Calculated properties

Sn3P4 (P-43m) by ωB97X → calculated band gap 5.58 eV
CdCuO2 (I-42d) by hybrid DFT (HSE06) → calculated band gap 0.00 eV
KYO2 (P6_3/mmc) by DD-r2SCANH → calculated band gap 7.26 eV
Ag3TeSe3Br (R3m) by hybrid DFT (HSE06) → calculated band gap 1.83 eV
K2Li2ZrTe4 (C222) by DFT (PBEsol) → calculated band gap 1.35 eV
MgSn2S3 (Immm) by B1WC → calculated band gap 0.53 eV
TaMoS3Te (P3m1), -1% biaxial strain in the (0001) plane by r2SCAN+D3(BJ) → calculated band gap 0.00 eV
LuIr2 (Fd-3m) by hybrid DFT (HSE06) → calculated band gap 0.00 eV; vs experimental value: band gap = 0 eV (a metal, no gap)
ScPd2Cu (P4/mmm) by HSE12s → calculated band gap 0.00 eV
TaW3Mo4 (Pmmm), (100) plane strained biaxially by -1.5% by OFR2 → calculated band gap 0.00 eV
Sc3CSn (Pm-3m) by LAK → calculated band gap 0.00 eV
spinel ZnGa2O4 (Fd-3m) by HLE17 → calculated band gap 3.69 eV
B2 MnPd, (001) plane strained biaxially by -2.4% by hybrid DFT (HSE06) (remark: not the ground state) → calculated band gap 0.00 eV; vs experimental value: unstrained MnPd (P4/mmm): band gap = 0 eV (metallic, no gap)
PtSnSeS2 (C2/m), -0.75% biaxial strain in the (010) plane by HISS → calculated band gap 2.33 eV
SrLaPd2P2 (P-3m1) by SCAN → calculated band gap 0.00 eV
Ga2AlBN4 (P-42m) by DSH → calculated band gap 4.71 eV
Tl3VSeS3 (R3m) by hybrid DFT (HSE06) → calculated band gap 2.55 eV
D03 Ta3W (Fm-3m) by hybrid DFT (HSE06) → calculated band gap 0.00 eV
Ba2ZnTe2F2 (P-4m2), +3.38% shear strain between [001] and [100] by hybrid DFT (HSE06) → calculated band gap 2.40 eV
Li2H4O2BrI (Pmm2), -0.5% uniaxial strain parallel to [001] by evGW@r2SCAN → calculated band gap 7.24 eV
RbMg4SbBi2 (P4/mmm), same cell size and shape as CsMg4SbBi2 by DFT (PBEsol) → calculated band gap 0.72 eV
KRbTl2O2 (Cm) by DFT (r2SCAN) → calculated band gap 1.55 eV
CuAlTe2 (I-42d), -1.6% biaxial strain in the (001) plane by M11 → calculated band gap 6.55 eV; vs experimental value: unstrained CuAlTe2 (I-42d): band gap = 2.06 eV (approximate)
GeTiO4 (Cmmm), same cell size and shape as GeSiO4 by MS2 → calculated band gap 2.00 eV
B1 indium(III) nitride, shear strain of +2.25% between the [110] and [001] directions by hybrid DFT (HSE06) → calculated band gap 0.99 eV; vs experimental value: unstrained InN (P63mc): band gap = 0.7 eV (300 K, direct)
Al2NP (P-4m2) by M06-SX → calculated band gap 0.00 eV
Fr2ZnCdI6 (P-3m1), same cell size and shape as Fr2MgZnI6 by AM05 → calculated band gap 1.93 eV
Cd2Be2S3Se (R3m) by GW (G0W0@PBE) → calculated band gap 2.64 eV
SnMg3O4 (P-4m2) by hybrid DFT (HSE06) → calculated band gap 0.56 eV
CsKNa2Se2 (P4mm) by DFT (r2SCAN) → calculated band gap 2.52 eV
Pt7Ni (Fm-3m), (001) plane strained biaxially by +2% by DFT (LDA) → calculated band gap 0.00 eV
Mn5Sn (Cmmm) by DFT (PBEsol) → calculated band gap 0.00 eV